Simulation summary

bcc elemental iron in Im-3m was studied in r2SCAN, where its largest atomic moment equals 2.81 μB, its magnetisation equals 2.62 T, its size of the spin polarisation at Fermi level equals 66 % and its lead of parallel spins over the best other order equals 365 meV per magnetic atom. Experiment gives Fe (Im-3m) an ordered moment of 2.2 μB (for Fe, by neutron scattering) and a saturation magnetisation of 2.16 T (99.9% Fe).